Mg6Ni16As7 (Fm-3m): theory against experiment

Lattice constant a: calculated: PBE 11.53 Å | lab: 11.479 Å (single crystal, single-crystal X-ray diffraction)